Computed values

We ran r2SCAN on the zirconium titanium vanadium silicide Zr2TiVSi4 (space group No. 25) (at 3 GPa) and found that its volume is 15.9 Å³ per atom.
We ran r2SCAN on akimotoite (MgSiO3) (space group R-3) (+3% biaxial strain in the (0001) plane) and found that its volume is 9.2 Å³ per atom. In experiments on unstrained MgSiO3 (R-3), the volume is 8.75 Å³/atom (diffraction).
We ran MACE-MPA-0 (machine-learned potential) on intermetallic InPtAgGa (space group No. 216) and found that its elastic tensor component C11 is 64.07 GPa, its elastic tensor component C12 is 101.9 GPa and its elastic tensor component C44 is -142.2 GPa.
When Cu3AsS4 (space group Pmn21) (+1% biaxial strain in the (001) plane) is calculated with PBE, the E_strained − E_unstrained is 1.257 meV per atom and the average of the two in-plane principal stresses (tension taken as positive) is 1.288 GPa.
We ran PBEsol on intermetallic Hf7V (space group No. 187) (on the lattice of Ti7V) and found that its net magnetic moment μ is 0.15 μB/atom.
When intermetallic Ru2Pt (space group No. 15) is calculated with revPBE, the volume is 14.5 Å³ per atom.
We ran r2SCAN on cubic MgPb2TeO6 (-0.75% biaxial strain in the (001) plane) and found that its m_e* is 0.49 mₑ.
We ran SevenNet-0 (machine-learned potential) on intermetallic Ru2Co2CuAl3 (space group No. 10) (+1.5% biaxial strain in the (001) plane) and found that its volume is 12.9 Å³ per atom.
We ran MACE-MPA-0 (machine-learned potential) on Cu2InAlO4 (space group R-3m) (+2% uniaxial strain along [0001]) and found that its E_strained − E_unstrained is 4.739 meV per atom and its σ (uniaxial, tension positive) is 6.155 GPa.
We ran CHGNet 0.3.0 (machine-learned potential) on the niobium vanadium nitride Nb2VN3 (space group No. 187) (+3.6% biaxial strain in the (0001) plane) and found that its volume is 10.8 Å³ per atom.
When TiTa2NbCo8 (space group R3m) is calculated with r²SCAN+rVV10, the net magnetic moment μ is 0.92 μB/atom.
When ordered Ge0.2Sn0.8 (space group No. 166) (+1.2% uniaxial strain along [010]) is calculated with r2SCAN, the near-Fermi-level density of states (DOS, window half-width ≈ 0.2 eV) is 0.047 states/eV per atom.
We ran PBEsol on NaGeI3 (space group No. 11) (remark: doubtful: it relaxed to a cell whose proportions differ from the given one's by over 8%) and found that its hole effective mass (harmonic mean over directions) is 0.613 mₑ.
We ran PBEsol on ordered Mg0.5Zn0.5O (space group No. 123) (+1.5% uniaxial strain along [110]) and found that its volume is 9.6 Å³ per atom.
When intermetallic MnFeNi2 (space group No. 123) is calculated with MACE-MPA-0 (machine-learned potential) (remark: not the ground state), the B_0 is 165 GPa.
When the scandium yttrium aluminum nitride Sc3YAl2N6 (space group No. 25) is calculated with WC, the computed minimum direct band gap is 0.430 eV.